Formula  Symmetry  Case  Theory  Result  experiment
InSbS  C2/m  -  r2SCAN+rVV10  ΔH_f -0.4 eV per atom  -
MgBe₂Te₃  Cmc2₁  -  DFT (r2SCAN)  density ρ 4.53 g/cm^3; energy relative to competing phases 34 meV/atom; cohesive energy 3.32 eV per atom  -
Ti₃MnCo₄(11-20) surface  R-3m  -  DFT (r2SCAN)  electron work function 4.4 eV  -
Pd₃Pt₂(107) surface  I4/mmm  -  DFT (r2SCAN)  surface energy γ 1.7 J m-2  -
BiCd₃O₆  R-3  -  DFT (r2SCAN)  average volume per atom 14 Å³/atom  -
higher manganese silicide Mn₄Si₇  -  point defect Sᵢ  DFT (r2SCAN)  volume change on inserting one S atom 24.0 Å3; change in total magnetic moment of the cell on adding one S atom 2 μB  -
YCu6Al6  Immm  -  DFT (r2SCAN)  ΔH_f -0.4 eV per atom  -
Pd4Cu  I4/mmm  (001) surface  DFT (r2SCAN)  electron work function 5.1 eV  -
YPtGe(210) surface  Pnma  slab: large  DFT (r2SCAN)  r2SCAN-calculated adsorption energy E_ads for CO -1.588 eV  -
Cu₂GeSeS₂  Imm2  -  hybrid DFT (HSE06)  calculated electronic band gap 0.7 eV  -
CuCd24Zn7O32  Cm  -  DFT (r2SCAN)  density ρ 6.46 g/cm^3; energy relative to competing phases 75 meV/atom; cohesive energy 3.29 eV per atom  -
BaAg₂SiS₄  I222  -  hybrid DFT (HSE06)  calculated minimum direct band gap 2.25 eV  BaAg2SiS4 (I-42m): smallest direct gap = 2.7 eV (powder, diffuse reflectance)
Ti₂V₂C₃(101) surface  C2/m  -  r2SCAN+rVV10  surface energy γ 2.6 J m-2  -
Ag₈In₂Sn  C2/m  -  DFT (r2SCAN)  average volume per atom 19 Å³/atom  -
Li2ZnSnO4  P2/m  -  hybrid DFT (HSE06)  calculated electronic band gap 4.0 eV  -
Cu₂ZnSnSeS₃  P1  -  DFT (r2SCAN)  ΔH_f -0.5 eV per atom  -
Hf₃SnC₂ MAX phase(10-10) surface  -  -  DFT (r2SCAN)  electron work function 3.6 eV  -
Ba₂AgO₃  Cmcm  -  DFT (r2SCAN)  calculated electronic band gap 1.3 eV  -
TaCu₃  Pm-3m  -  DFT (r2SCAN)  density ρ 11.47 g/cm^3; cohesive energy 4.52 eV per atom; D(E_F) 1.422 per eV per atom  -
Nb₃C₂  R-3m  -  DFT (r2SCAN)  average surface energy γ_avg of the Wulff particle 2.146 J m-2; relative area of the most exposed facet family in the Wulff construction 83 %; flatness of the equilibrium crystal shape 1.04; elongation of the crystal's equilibrium form 1; equilibrium crystal shape (ECS) sphericity Ψ 0.85; energy of formation for a particle 5 nanometres in size -0.390 eV per atom  -
NiZnGa  P42/mmc  (100) surface, no spin  DFT (r2SCAN)  surface energy γ 1.2 J m-2  -
LaCu(150) surface  Cmcm  -  DFT (r2SCAN)  surface energy γ 0.9 J m-2  -
TiMnSi₂  Pbam  -  DFT (r2SCAN)  elastic shear modulus 122 GPa; elastic modulus (E) 290 GPa  -
BaZn₂O₃  Cmc2₁  -  DFT (r2SCAN)  average volume per atom 15 Å³/atom  -
CuPtAsSe₂  Cmc2₁  -  r2SCAN+rVV10  density ρ 8.49 g/cm^3; energy relative to competing phases -18 meV/atom; cohesive energy 4.15 eV per atom; D(E_F) 0.09 per eV per atom  -
La3PtGe3  Imm2  -  DFT (r2SCAN)  ΔH_f -1.0 eV per atom  -
K₆CdO₄(11-20) surface  P6₃mc  -  r2SCAN+rVV10  surface energy γ 0.4 J m-2  -
BaPt₂Al  Pmmn  -  DFT (r2SCAN)  average volume per atom 24 Å³/atom  -
LiPt₇  Fm-3m  point defect v_Pt[0]  r2SCAN with the RPA's correction  V_Pt formation energy (RPA-corrected) 1.34 eV  -
hcp Co  P63/mmc  interstitial C  DFT (r2SCAN)  E_b of one added C atom -1.02 eV; volume change on inserting one C atom 9.9 Å3; change in total magnetic moment of the cell on adding one C atom 0.97 μB  -
Y₂Mo₄O₁₅  P2₁/c  -  hybrid DFT (HSE06)  calculated minimum direct band gap 5.04 eV; density ρ 3.91 g/cm^3; energy relative to competing phases 14 meV/atom  -
AlB2-type CaSi2  P6/mmm  -  DFT (r2SCAN)  density ρ 2.62 g/cm^3; cohesive energy 4.14 eV per atom; D(E_F) 0.508 per eV per atom  CaSi2 (R-3m): density = 2.5 g/cm³ (298 K)